[PBEsol] CO2 (space group C2): volume = 9.2 Å³/atom; vs lab value: CO2 (Pa-3): volume 14.82 Å³/atom (150 K, diffraction)
[PBE+U] GdCoSn (space group Pnma): volume = 20.6 Å³/atom
[optB86b-vdW] Hf2Ge2PI (space group P4mm): volume = 20.0 Å³/atom
[LDA] Mo3InSe3 (space group P63/m), under uniaxial strain of -1.5% in the [11-20] direction: volume = 20.5 Å³/atom